First-principles data

crystal & symmetry & case & functional & atomic volume [A^3/atom] & experimental value \\
\hline
CNSOF$_5$ & P$\bar{1}$ & - & r2SCAN+rVV10 & 12.2 & volume 13.44 Å³/atom (diffraction) \\
Y$_7$Cu$_{16}$RhO$_{32}$ & C2 & - & r2SCAN+U & 10.7 & - \\
indium arsenate (InAsO$_4$) & Cmcm & - & HSE & 13.2 & - \\
cobalt blue (CoAl$_2$O$_4$) & - & - & r²SCAN & 9.5 & - \\
Ho3GaO6 & Cmc21 & - & HSE & 13.0 & volume 13.25 Å³/atom (diffraction) \\
zircon-type scandium arsenate & I4$_1$/amd & - & r²SCAN & 11.5 & - \\
MnNiAs & F-43m & - & r²SCAN & 14.7 & - \\
Y$_8$MnSc$_{23}$O$_{48}$ & P1 & - & r²SCAN & 12.6 & - \\
indium monoselenide (InSe) & P$\bar{3}$m1 & - & r2SCAN+rVV10 & 29.5 & - \\
LaCoAl3Si & Pmma & - & r²SCAN & 17.7 & - \\
Mo4Ni2C & Fd-3m & - & r²SCAN & 12.7 & - \\
Zr$_2$Al$_3$C$_4$ & P6$_3$/mmc & no spin & r²SCAN & 12.0 & - \\
Y$_4$BiS$_2$ & Cmcm & - & r²SCAN & 25.2 & - \\
CsYZnTe$_3$ & Cmcm & - & r2SCAN+rVV10 & 35.6 & volume 35.46 Å³/atom (153 K, diffraction) \\
BaLaInO4 & Pca21 & - & r²SCAN & 16.4 & - \\
In$_{12}$IrV$_3$O$_{28}$ & Cm & - & r²SCAN & 12.0 & - \\
Al$_2$SnS$_4$ & Cccm & - & r2SCAN+rVV10 & 22.3 & - \\
NiAl$_5$ & I4/mcm & - & r²SCAN & 15.5 & - \\
K$_2$SrTaNb$_5$Cl$_{18}$ & P1 & - & HSE & 25.2 & - \\
AgAlTeS & Cc & - & r2SCAN+rVV10 & 25.2 & - \\
tristrontium aluminate (Sr$_3$Al$_2$O$_6$) & R$\bar{3}$ & - & r2SCAN+rVV10 & 15.2 & - \\
o-terbium manganite & - & - & r²SCAN & 11.3 & volume 11.49 Å³/atom (diffraction) \\
LaPdZn & Pnma & - & r²SCAN & 21.5 & - \\
Ag$_7$In(P$_2$O$_7$)$_4$ & C2 & - & r²SCAN & 12.5 & - \\
Ca$_2$Ti$_3$O$_8$ & C2/m & - & HSE & 12.3 & - \\
Mn2Ga3 & P4/mmm & - & r²SCAN & 15.1 & - \\
In$_2$Ru$_2$O$_7$ & Fd$\bar{3}$m & - & r²SCAN & 11.3 & - \\
Co$_3$Al$_3$Si$_4$ & Im$\bar{3}$m & - & r²SCAN & 13.0 & - \\
Sc$_2$V$_2$O$_7$ & C2/m & - & r2SCAN+U & 12.7 & - \\
ordered Sc$_2$Se$_{2.5}$S$_{0.5}$ & C2/m & - & r2SCAN+rVV10 & 23.4 & - \\
bismuth indate (BiInO$_3$) & Pna2$_1$ & - & r²SCAN & 14.2 & volume 13.99 Å³/atom (diffraction) \\
Zr$_3$O$_3$N$_2$ & Cmcm & - & r²SCAN & 14.3 & - \\